| crystal | symmetry | system | method | remark | result | experimental value |
|---|---|---|---|---|---|---|
| LiRbSiF6 | P312, no. 149 | - | DD-r2SCANH | - | calculated maximum gap around the Fermi energy 13.83 eV; calculated E_LUMO − E_HOMO 13.83 eV | - |
| Al4In2P5Sb | Cm, no. 8 | H(i)^×, 36-atom simulation cell | HSE | - | calculated maximum gap around the Fermi energy 1.281 eV; calculated E_LUMO − E_HOMO 0.000 eV | - |
| WOCl4 | I4 | - | HSE | - | calculated maximum gap around the Fermi energy 2.903 eV; calculated E_LUMO − E_HOMO 2.903 eV | - |
| In4CdSb4Se | Cm, no. 8 | Ar(i)^×, 30-atom simulation cell | PBE0 | - | calculated maximum gap around the Fermi energy 1.021 eV; calculated E_LUMO − E_HOMO 1.021 eV | - |
| α-Ga2O3 | R-3c | - | r2SCAN+rVV10 | - | calculated maximum gap around the Fermi energy 3.594 eV; calculated E_LUMO − E_HOMO 3.594 eV | band gap = 5.1 eV (α, corundum) |
| 3C-silicon carbide | - | Li(Si), 1-in-27 replacement | GGA-PBEsol | doubtful: two programs disagree under PBEsol | calculated maximum gap around the Fermi energy 0.780 eV | undoped SiC (β (cubic, 3C), F-43m): band gap = 2.3 eV |
| orthorhombic zinc silicon nitride | Pna2_1, no. 33 | As(N) (site 2 of 2), 1-in-16 replacement | DD-RSH-CAM | - | calculated maximum gap around the Fermi energy 4.082 eV; calculated E_LUMO − E_HOMO 4.082 eV | - |
| LuRb3F6 | C2/m, no. 12 | - | HSE | - | calculated maximum gap around the Fermi energy 7.949 eV; calculated E_LUMO − E_HOMO 7.949 eV | - |
| Mg3Nb6O11 | P-3m1 | Ta substituting for Nb, 1 in 12 | HSE | - | calculated maximum gap around the Fermi energy 1.192 eV; calculated E_LUMO − E_HOMO 1.192 eV | - |
| Al2Ga2P3Sb | C2, no. 5 | Sb(Al)^×, 32-atom simulation cell | sX-LDA | - | calculated maximum gap around the Fermi energy 0.319 eV; calculated E_LUMO − E_HOMO 0.214 eV | - |
| AcNa2RbI6 | R3, no. 146 | - | HSE | - | calculated maximum gap around the Fermi energy 4.918 eV; calculated E_LUMO − E_HOMO 4.918 eV | - |
| GaIn3Se2S2 | P3m1, no. 156 | As(S) (site 4 of 4), 1-in-12 replacement | RS-DDH | - | calculated maximum gap around the Fermi energy 0.670 eV; calculated E_LUMO − E_HOMO 0.368 eV; total spin magnetic moment of the cell 1 Bohr magnetons; maximum spin magnetic moment on a single atom 0.256 Bohr magnetons | - |
| Mg3Cd3Zn2S8 | P-4 | Be substituting for Mg (site 1 of 2), 1 in 6 | HSE | - | calculated maximum gap around the Fermi energy 3.185 eV; calculated E_LUMO − E_HOMO 3.185 eV | - |
| Na2SnF6 | P-31m | Hg substituting for Na, 1 in 6 | r²SCAN | - | calculated maximum gap around the Fermi energy 2.942 eV; calculated E_LUMO − E_HOMO 0.065 eV | - |
| In3Al5P8 | R3m | Si substituting for P (site 1 of 8), 1 in 24 | mBEEF | - | calculated maximum gap around the Fermi energy 1.292 eV; calculated E_LUMO − E_HOMO 0.000 eV | - |
| hexagonal chromium disilicide | - | - | PBE0 | - | calculated maximum gap around the Fermi energy 1.988 eV; calculated E_LUMO − E_HOMO 1.988 eV | band gap = 0.3 eV (300 K) |
| Hg3AsS4Br | P6_3mc, no. 186 | Ga(Hg), 1-in-12 replacement | GGA-PBEsol | - | calculated maximum gap around the Fermi energy 1.307 eV; calculated E_LUMO − E_HOMO 0.000 eV | Hg3AsS4Br (P63mc): optical gap = 2.43 eV (taken as an indirect gap, at room temperature, from a Tauc plot of absorption, on a single crystal) |
| InBi3Se6 | P2_1/m, no. 11 | - | rVV10 | - | calculated maximum gap around the Fermi energy 0.373 eV; calculated E_LUMO − E_HOMO 0.373 eV | Bi1.5In0.5Se3 (alloy, R-3m): band gap = 0.6 eV (film, optical) |
| ScAcTeO6 | P312, no. 149 | Sc(i)^×, 27-atom simulation cell | DFT-LDA | doubtful: the run may have ended in a false, metastable or unconverged electronic or spin state | calculated maximum gap around the Fermi energy 1.462 eV; calculated E_LUMO − E_HOMO 0.000 eV | - |
| AlB2N3 | Pm, no. 6 | V(N)^× (site 2 of 6), 48-atom simulation cell | HSE | - | calculated maximum gap around the Fermi energy 1.774 eV; calculated E_LUMO − E_HOMO 1.209 eV; total spin magnetic moment of the cell 1 Bohr magnetons; maximum spin magnetic moment on a single atom 0.114 Bohr magnetons | - |
| Mg3V2O8 | Cmce | Nb substituting for V, 1 in 4 | GW (G0W0@r2SCAN) | - | calculated maximum gap around the Fermi energy 6.074 eV; calculated E_LUMO − E_HOMO 6.074 eV | undoped Mg3V2O8 (Cmce): optical gap = 3.85 eV (fundamental absorption boundary, optical absorption) |
| 1T-TiS2 | P-3m1 | Sn substituting for Ti, 1 in 9 | AK13 | - | calculated maximum gap around the Fermi energy 0.572 eV; calculated E_LUMO − E_HOMO 0.572 eV | undoped TiS2 (CdI2 type, P-3m1): band gap = 0.3 eV (single crystal) |
| orthorhombic lanthanum tantalate | - | Cu(Ta), 1-in-4 replacement | optB86b-vdW | - | calculated maximum gap around the Fermi energy 2.831 eV; calculated E_LUMO − E_HOMO 0.276 eV | - |
| GaRbBr6 | P1, no. 1 | Cl(Br) (site 1 of 6), dopant: Cl, 8.33% | HISS | - | calculated maximum gap around the Fermi energy 3.975 eV; calculated E_LUMO − E_HOMO 3.975 eV | - |
| Zn5STe4 | Cm | Ga substituting for Zn (next to 4 Te), 1 in 25 | HSE | - | calculated maximum gap around the Fermi energy 1.751 eV; calculated E_LUMO − E_HOMO 0.000 eV | - |
| SnGe2Si3N8 | Pm, no. 6 | - | MS2 | - | calculated maximum gap around the Fermi energy 2.788 eV; calculated E_LUMO − E_HOMO 2.788 eV | - |
| MgScAlO4 | Imma | neutral F interstitial, 28-atom cell | HSE | - | calculated maximum gap around the Fermi energy 3.339 eV; calculated E_LUMO − E_HOMO 3.339 eV; total spin magnetic moment of the cell 1 Bohr magnetons; maximum spin magnetic moment on a single atom 0.460 Bohr magnetons | - |
| AlGa3N3P | Pm, no. 6 | V(Ga)^× (site 1 of 3), 32-atom simulation cell | HSE | doubtful: the moment doesn't fit the electron count, so bands are partly filled on this k-mesh | calculated maximum gap around the Fermi energy 0.401 eV; calculated E_LUMO − E_HOMO 0.000 eV; total spin magnetic moment of the cell 0.500 Bohr magnetons; maximum spin magnetic moment on a single atom 0.175 Bohr magnetons | - |
| 2H-CuScO2 | P6_3/mmc, no. 194 | La(Sc), 1-in-8 replacement | DD-RSH-CAM | - | calculated maximum gap around the Fermi energy 4.325 eV; calculated E_LUMO − E_HOMO 4.325 eV | undoped CuScO2 (phase not stated): optical gap = 3.3 eV |
| Ca2SCl2 | R-3m, no. 166 | - | r2SCAN+D4 | - | calculated maximum gap around the Fermi energy 4.151 eV; calculated E_LUMO − E_HOMO 4.151 eV | - |
| Ni2TiMgSb2 | I-42d, no. 122 | Cu(Ni), 1-in-8 replacement | HSE | - | calculated maximum gap around the Fermi energy 0.367 eV; calculated E_LUMO − E_HOMO 0.000 eV | undoped Ni2TiMgSb2 (alloy, F-43m): band gap = 0.22 eV (thermal activation of electrical conductivity) |
| SbS2 | C2/m | Bi substituting for Sb (site 2 of 2), 1 in 12 | rVV10 | - | calculated maximum gap around the Fermi energy 0.969 eV; calculated E_LUMO − E_HOMO 0.969 eV | - |